Computed values

HfPtS4 (space group P2/m, #10), +2.4% biaxial strain in the (100) plane, other dimensions held / HSE06@PBE / computed smallest valence-to-conduction band gap at the same k-point 1.841 eV
HfSiC2 (space group R3m, #160), +1.5% biaxial strain in the (0001) plane / mBJ / computed smallest valence-to-conduction band gap at the same k-point 2.043 eV
α-Hg2MoO4 (space group C2/c), +2.4% uniaxial strain along [001] / rev-vdW-DF2 / computed smallest valence-to-conduction band gap at the same k-point 1.703 eV
WMo3S6Se2 (space group Cm, #8), +4.5% biaxial strain in the (100) plane / HSE06@PBE / computed smallest valence-to-conduction band gap at the same k-point 1.471 eV
ordered Hf0.75Ti0.25Se2, atomically thin sheet / r2SCAN+SOC (remark: doubtful: the gap is so narrow that the bands may be crossed or inverted) / computed smallest valence-to-conduction band gap at the same k-point 0.111 eV
3R-MoS2 (space group R3m), +1.5% biaxial strain in the (0001) plane / DFT (LDA) / computed smallest valence-to-conduction band gap at the same k-point 1.602 eV
Ga2AlP3 (space group I-4m2, #119), +1.5% biaxial strain in the (001) plane / GW (G₀W₀@PBE) / computed smallest valence-to-conduction band gap at the same k-point 2.216 eV
ZnGeO3 ilmenite, at 1.5 GPa / HSE06@PBE / computed smallest valence-to-conduction band gap at the same k-point 4.550 eV
Rb3Sb (space group Fm-3m, #225), at 2 GPa / DFT (LDA) / computed smallest valence-to-conduction band gap at the same k-point 1.365 eV [measured: Rb3Sb (β, Fm-3m) at ambient pressure: band gap = 1.0 eV]
ordered Mg0.5Zn0.5O (space group P3m1, #156), +0.8% biaxial strain in the (0001) plane / HSE06+D4 / computed smallest valence-to-conduction band gap at the same k-point 3.078 eV [measured: Mg0.5Zn0.5O (alloy, P63mc): band gap = 4.5 eV (film)]
CsMgF3 (space group Pm-3m, #221) / HSE03 / computed smallest valence-to-conduction band gap at the same k-point 8.760 eV
KBiO2 (space group R-3m, #166) / LAK / computed smallest valence-to-conduction band gap at the same k-point 2.206 eV
CdPbO2 (space group P4mm, #99), at 6 GPa / HSE06@PBE / computed smallest valence-to-conduction band gap at the same k-point 2.343 eV
HfGe2SiO8 (space group Pmmm), +1.5% uniaxial strain along [001], other dimensions held / DFT (LDA) / computed smallest valence-to-conduction band gap at the same k-point 1.248 eV
Li2S (space group Pn-3m, #224) / HSE06+D4 / computed smallest valence-to-conduction band gap at the same k-point 4.181 eV
cubic K2TeCl6, at 4 GPa / GW (G₀W₀@PBE) / computed smallest valence-to-conduction band gap at the same k-point 3.907 eV